Crystal	Space group	System	Functional	Volume per atom [A^3/atom]	expt.
Na6 Nb1 Se8 Ta1	F-43m, No. 216	-	HSE06 hybrid DFT	45.8	-
Fe3 Li4 Ni1 O8	C2/m, No. 12	-	r2SCAN+U	8.9	-
La9 Ni2 Te8	C2/m, No. 12	NSP calculation	r2SCAN meta-GGA	31.9	-
TlLaThS4	I212121	-	r2SCAN+rVV10	24.1	-
Cs2 Se1	Pbca, No. 61	-	r2SCAN meta-GGA	45.9	-
O1 V1	Amm2, No. 38	-	r2SCAN+U	10.1	O1 V1 (Fm-3m): volume = 8.74 Å³/atom (diffraction)
Fe5 O9 Rb2	P-3m1, No. 164	-	r2SCAN meta-GGA	13.4	-
SrCuF5	C2/c	-	r2SCAN meta-GGA	15.3	-
Cu2HfBr6	R-3	-	r2SCAN+rVV10	26.3	-
Cd1 O24 Sr3 Ta8	Pm, No. 6	-	HSE06 hybrid DFT	13.0	-
Ag2Cu2O3	I41/amd	-	r2SCAN+rVV10	13.0	volume = 13.22 Å³/atom (diffraction)
RhGa	P63/mmc	-	r2SCAN meta-GGA	15.3	RhGa (Pm-3m): volume = 13.55 Å³/atom (diffraction)
Li2GeO3	Aem2	-	r2SCAN meta-GGA	11.0	Li2GeO3 (Cmc21): volume = 10.66 Å³/atom (diffraction)
B2 C1 Ho1	Pbam, No. 55	-	DFT (PBE)	10.6	-
PbSe	Cmcm	-	r2SCAN+rVV10	28.4	PbSe (Fm-3m): volume = 28.71 Å³/atom (diffraction)
Ac2 I1 K3 Te4	Cm, No. 8	-	r2SCAN+rVV10	44.9	-